Within r²SCANh, Fe2BP3O12 (P63/m) is found to have a theoretical band gap of 3.62 eV. monoclinic KSb$_5$S$_8$ (Pc, #7) (lattice parameters and atomic positions from r2SCAN+rVV10) was studied in DD-RSH-CAM with r²SCAN's spin-orbit coupling, where its theoretical band gap equals 2.26 eV. As measured, KSb5S8 (Pc) has an optical gap of 1.82 eV (crystalline). Within DD-r²SCANH with spin-orbit coupling, Rb3Sb2Br9 (P-3m1) (on the r2SCAN+rVV10 structure) is found to have a theoretical band gap of 2.87 eV. In experiments on it, the optical gap is 2.48 eV. Within PBE0, 1T-vanadium diselenide is found to have a theoretical band gap of 0.70 eV. Within LC-ωPBE, γ-silicon nitride (with r2SCAN cell and atomic positions) is found to have a theoretical band gap of 10.15 eV. Measurements on it find a band gap of 4.8 eV (cubic spinel, powder, soft X-ray absorption and emission spectroscopy). zinc-blende GaP (F-43m) (on the r2SCAN structure) was studied in HSE06 with spin-orbit coupling, where its theoretical band gap equals 2.23 eV. Experimentally, it has a band gap of 2.24 eV (p-type). monoclinic NbS$_2$Cl$_2$ (C2/m, #12) was studied in r²SCAN0, where its theoretical band gap equals 3.48 eV. In experiments on NbS2Cl2 (C2/m), the band gap is 1.89 eV (single crystal, 298 K, indirect, optical absorption). Within B3LYP, zero-dimensional perovskite tetracesium lead hexabromide (lattice parameters and atomic positions from r2SCAN+rVV10) is found to have a theoretical band gap of 5.14 eV. As measured, it has an optical gap of 3.94 eV (single crystal, 295 K, optical absorption).